DFT results

According to PBE, InGaAlN3 in P3m1 has an effective mass of electrons of 0.14 m0.
At the LAK level, Bi2FeAlO6 in P4/mmm shows a magnetic moment of 0.48 μB per atom.
At the AM05 level, cubic ScN (+2% (001) biaxial strain) shows a wavenumber of the lowest-lying optical phonon at the Brillouin zone centre (negative if imaginary) of 233.0 1/cm.
At the PBEsol level, NbVN2 in Pmmn shows a near-Fermi-level density of states (DOS, window half-width ≈ 0.4 eV) of 0.298 states/eV per atom and a ΔE vs. P-6m2 order of -26.18 meV atom⁻¹.
At the PBEsol level, Ta2IrCo5 in Amm2 (-3.6% biaxial strain in the (010) plane, other dimensions held) shows a near-Fermi-level density of states (DOS, window half-width ≈ 0.2 eV) of 0.835 states/eV per atom, an energy difference ΔE with respect to the unstrained lattice of 73.69 meV atom⁻¹ and a mean in-plane stress (negative in compression) of -29.20 GPa.
As measured, unstrained Sr2SnO4 (Cmce) has an optical gap of 4.6 eV (roughly, at an unstated temperature, by optical absorption). According to r2SCAN+D3(BJ), Ruddlesden-Popper Sr2SnO4 in I4/mmm (+2.4% (100) biaxial strain) has a calculated direct band gap of 3.598 eV.
At the PBE level, GaAlNBi in Pmm2 (remark: doubtful) shows a near-Fermi-level density of states (DOS, window half-width ≈ 0.2 eV) of 0.356 states/eV per atom.
According to PBEsol, Cs2SeBr6 in Fm-3m has a calculated direct band gap of 2.054 eV.